DFT results

Compound; Space group; System; experiment; Theory; Remark; Result
Hg5ZnTe6; P3m1; -; -; B3LYP; -; "theoretical widest gap near the Fermi level 0.407 eV; theoretical gap between filled and empty levels 0.407 eV"
Sc3In2AlN6; Pmm2, orthorhombic; -; -; r²SCAN+D3(BJ); -; "theoretical widest gap near the Fermi level 1.699 eV; theoretical gap between filled and empty levels 1.699 eV"
Sr3GeO5; I4/mcm, tetragonal; Si dopant on a Ge site (Si_Ge), 1 in 4; -; HSEsol; -; "theoretical widest gap near the Fermi level 4.689 eV; theoretical gap between filled and empty levels 4.689 eV"
Ca3VN3; Cmcm, orthorhombic; Ti dopant on a vanadium site (Ti_V), 1 in 4; -; HISS; -; "theoretical widest gap near the Fermi level 1.807 eV; theoretical gap between filled and empty levels 1.807 eV; net spin moment of the cell 1 μB; largest spin moment on one atom 0.402 μB"
Ti3GeO8; P2, monoclinic; -; -; HISS; -; "theoretical widest gap near the Fermi level 4.550 eV; theoretical gap between filled and empty levels 4.550 eV"
SrCu2GeS4; P3221; -; SrCu2GeS4 (trigonal): band gap 2.8 eV; DD-RSH-CAM; -; "theoretical widest gap near the Fermi level 3.010 eV; theoretical gap between filled and empty levels 3.010 eV"
dilithium oxide; Fm-3m, cubic; Sn dopant on a Li site (Sn_Li), 1 in 16; undoped Li2O (Fm-3m): band gap 8.0 eV (single crystal); LDA; doubtful: the moment doesn't fit the electron count, so bands are partly filled on this k-mesh; "theoretical widest gap near the Fermi level 0.901 eV; theoretical gap between filled and empty levels 0.000 eV"
Zr2Ni2GaSb; Fdd2, orthorhombic; Sc dopant on a Zr site (Sc_Zr), 1 in 8; -; TASK; -; "theoretical widest gap near the Fermi level 0.667 eV; theoretical gap between filled and empty levels 0.000 eV"
tetragonal silicon(IV) sulfide; -; Fe dopant on a Si site (Fe_Si), 12.5% Fe; -; HSE06; -; "theoretical widest gap near the Fermi level 1.471 eV; theoretical gap between filled and empty levels 0.825 eV; net spin moment of the cell 4 μB; largest spin moment on one atom 3.530 μB"
Ca4GeSe5; I4, tetragonal; neutral antisite Ge on the Ca sublattice (Ge_Ca), 30-atom cell; -; HSE06; -; "theoretical widest gap near the Fermi level 2.744 eV; theoretical gap between filled and empty levels 2.744 eV"
Y3Sc4AlN8; P2, monoclinic; neutral Sc vacancy defect (Vac_Sc) (site 1 of 4), 32-atom cell; -; GGA-PBEsol; -; "theoretical widest gap near the Fermi level 0.425 eV; theoretical gap between filled and empty levels 0.000 eV"
LiLa2FeO6; R-3, rhombohedral; Br dopant on a Fe site (Br_Fe), 1 in 4; -; HISS; not the ground state; "theoretical widest gap near the Fermi level 1.467 eV; theoretical gap between filled and empty levels 1.467 eV; net spin moment of the cell 9 μB; largest spin moment on one atom 2.865 μB"
AuCuIn2Te4; I-4, tetragonal; -; -; HSE06; -; "theoretical widest gap near the Fermi level 0.621 eV; theoretical gap between filled and empty levels 0.621 eV"
FrAsSe3; P21, monoclinic; -; -; HSE06; -; "theoretical widest gap near the Fermi level 2.223 eV; theoretical gap between filled and empty levels 2.223 eV"
delafossite AgAlO2; R-3m; Ir substituting for Al, 1 in 7; undoped AgAlO2 (R-3m): optical gap 3.6 eV (powder, diffuse reflectance); HSE06; -; "theoretical widest gap near the Fermi level 1.994 eV; theoretical gap between filled and empty levels 1.994 eV"
In5Ga3P3As5; Pmm2, orthorhombic; neutral In vacancy defect (Vac_In) (next to 3 As and 1 P), 32-atom cell; -; HSE06; -; "theoretical widest gap near the Fermi level 0.661 eV; theoretical gap between filled and empty levels 0.000 eV"
Mg2HgS3; Fdd2; Cd substituting for Hg, 25% Cd; -; B1WC; -; "theoretical widest gap near the Fermi level 2.842 eV; theoretical gap between filled and empty levels 2.842 eV"
Sc2PbHfO6; R3, rhombohedral; Mn dopant on a Sc site (Mn_Sc) (site 2 of 2), 1 in 8; -; HSE06; doubtful: the run may have ended in a false, metastable or unconverged electronic or spin state; "theoretical widest gap near the Fermi level 3.078 eV; theoretical gap between filled and empty levels 3.078 eV; net spin moment of the cell 2 μB; largest spin moment on one atom 1.964 μB"
ScCd3InO6; R3m, rhombohedral; Au dopant on a Cd site (Au_Cd) (site 2 of 3), 1 in 12; -; r²SCAN+rVV10; -; "theoretical widest gap near the Fermi level 0.211 eV; theoretical gap between filled and empty levels 0.016 eV"
Mg2Cd2Se3Te; C2, monoclinic; Sb dopant on a Se site (Sb_Se) (site 2 of 2), 1 in 12; -; HISS; doubtful; "theoretical widest gap near the Fermi level 1.135 eV; net spin moment of the cell 1 μB; largest spin moment on one atom 0.360 μB"
TlAsTe2; R3m, rhombohedral; neutral antisite Te on the Tl sublattice (Te_Tl), 28-atom cell; undoped TlAsTe2 (amorphous): optical gap 0.62 eV (300 K); HSE06; -; "theoretical widest gap near the Fermi level 0.238 eV; theoretical gap between filled and empty levels 0.000 eV"
CdZn2O3; I-4m2, tetragonal; Al dopant on a Zn site (Al_Zn), 1 in 10; -; HSE06; -; "theoretical widest gap near the Fermi level 1.579 eV; theoretical gap between filled and empty levels 0.000 eV"
LiAlPb2O6; R3; -; -; HSE06; -; "theoretical widest gap near the Fermi level 2.041 eV; theoretical gap between filled and empty levels 2.041 eV"
LaSAt; R-3m, rhombohedral; Cl dopant on a S site (Cl_S), 1 in 8; -; r²SCAN+D3(BJ); -; "theoretical widest gap near the Fermi level 2.402 eV; theoretical gap between filled and empty levels 0.229 eV"